DFT results

- In2Si2O7 (space group C2/m), -1.2% uniaxial strain along [100]: DFT-LDA computed lowest direct bandgap 2.826 eV
- rhombohedral hafnium zirconium oxide (HfZrO4) (space group R-3m): HSE06 hybrid DFT computed lowest direct bandgap 5.269 eV
- cubic C (space group Fd-3m), under +1.8% shear between [110] and [001]: GW (G0W0@PBE) computed lowest direct bandgap 7.067 eV; vs expt.: unstrained C (Fd-3m): smallest direct gap = 7.3 eV (ultraviolet reflectance with Kramers-Kronig analysis)
- YTaO4 (space group P-4m2): PBE0@PBE computed lowest direct bandgap 5.348 eV; vs expt.: YTaO4 (C2/c): band gap = 5.0 eV (transmittance)
- Zn2NCl (space group P3m1), +1% biaxial strain in the (0001) plane: rSCAN computed lowest direct bandgap 0.292 eV; vs expt.: unstrained Zn2NCl (Pna21): band gap = 3.21 eV
- InGa3Se3S (space group P3m1), -1.2% biaxial strain in the (0001) plane: HSE06@PBE computed lowest direct bandgap 1.786 eV
- Mg3GeO4 (space group Cm), -1.5% biaxial strain in the (010) plane: rev-vdW-DF2 computed lowest direct bandgap 2.616 eV
- rhombohedral CSn3O8 (space group R3m), with the lattice vectors of CTi3O8: HSEsol computed lowest direct bandgap 2.389 eV
- Ba2TiPbO6 (space group Amm2): GGA-PBE computed lowest direct bandgap 1.386 eV
- monoclinic TiSn3S4Se4 (space group Cm), [100] axis strained uniaxially by +1.5%: HSE06 hybrid DFT computed lowest direct bandgap 0.823 eV
- ScInN2 (space group R-3m), +2% biaxial strain in the (0001) plane: HSE06 hybrid DFT computed lowest direct bandgap 2.569 eV
- tetragonal strontium titanium oxide (SrTiO3) (space group P4mm): GW (G0W0@PBE) computed lowest direct bandgap 3.786 eV; vs expt.: SrTiO3 (cubic perovskite, Pm-3m): smallest direct gap = 3.77 eV (single crystal, 300 K, spectroscopic ellipsometry)
- orthorhombic rubidium tin oxide (Rb2SnO2) (space group P2_12_12_1), (001) in-plane biaxial strain of -1.5%, no out-of-plane cell relaxation: rVV10 computed lowest direct bandgap 2.150 eV
- 3R-MoS2: GW (G0W0@PBE) computed lowest direct bandgap 2.211 eV
- orthorhombic La3Si2N3O4 (space group Immm): LDA+SOC computed lowest direct bandgap 1.352 eV
- CuNbO3 (space group R-3c), +2% biaxial strain in the (0001) plane: HSE06 hybrid DFT computed lowest direct bandgap 1.410 eV; vs expt.: unstrained CuNbO3 (C2/m): smallest direct gap = 2.09 eV (powder, diffuse reflectance)
- Al2O3 (space group R-3), +1.5% shear strain between [1-100] and [0001]: GGA-PBEsol computed lowest direct bandgap 5.716 eV; vs expt.: unstrained Al2O3 (α, R-3c): band gap = 8.8 eV (300 K)
- La2ZnSiO6 (space group P4/mmm): HSEsol computed lowest direct bandgap 4.182 eV
- stishovite (SiO2) (space group P42/mnm): GGA-PBE computed lowest direct bandgap 5.128 eV; vs expt.: optical gap = 8.75 eV (single crystal, 290 K, optical absorption threshold)
- cubic AlAs: HSE06 hybrid DFT computed lowest direct bandgap 2.858 eV; vs expt.: smallest direct gap = 3.03 eV (zincblende, 300 K, excitonic gap, photoluminescence)
- monoclinic sodium indium sulfide (Na5InS4) (space group P2_1/m), +1.5% (010) biaxial strain: GGA-PBEsol computed lowest direct bandgap 2.000 eV
- rhombohedral gallium aluminum oxide (GaAlO3) (space group R-3c): HSE06@PBE computed lowest direct bandgap 4.801 eV; vs expt.: GaAlO3 (alloy, R-3c): band gap = 6.45 eV (film, XPS energy-loss onset)
- hexagonal cadmium chloride (CdCl2) (space group P6_3mc), with the lattice vectors of CdBr2: MS2 computed lowest direct bandgap 4.019 eV; vs expt.: unstrained CdCl2 (R-3m): band gap = 6.4 eV (single crystal, near-normal-incidence reflectance)
- tetragonal cesium scandium silver chloride (Cs2ScAgCl6) (space group P4/mmm): HSEsol computed lowest direct bandgap 3.843 eV
- rhombohedral sodium tantalum niobium oxide (Na2TaNbO6) (space group R3), -0.75% (0001) biaxial strain: PBE0@PBE computed lowest direct bandgap 6.993 eV
- orthorhombic barium strontium hafnium oxide (BaSrHf2O6) (space group Amm2): DFT-LDA computed lowest direct bandgap 3.767 eV
- rutile MgF2: PBE+D3(BJ) computed lowest direct bandgap 6.987 eV; vs expt.: optical gap = 11.8 eV (single crystal)
- defect chalcopyrite CdGa2Te4, +2% (100) biaxial strain: HSE06@PBE computed lowest direct bandgap 1.709 eV
- Cd8S7Se (space group P3m1), +4.5% uniaxial strain along [1-100]: HSE06+D3(BJ) computed lowest direct bandgap 1.720 eV
- trigonal rubidium silver iodide (RbAgI2) (space group P-3m1), 2 GPa: HSE06 hybrid DFT computed lowest direct bandgap 3.654 eV
- Bi2SbTe3 (space group P3m1), +1% biaxial strain in the (0001) plane: DFT-LDA (remark: doubtful: the gap is so narrow that the bands may be crossed or inverted) computed lowest direct bandgap 0.112 eV
- spinel CdAl2S4 (space group Fd-3m): HSE06 hybrid DFT computed lowest direct bandgap 3.555 eV; vs expt.: CdAl2S4 (I-4): band gap = 3.94 eV (single crystal, 85 K, transmittance and reflectance)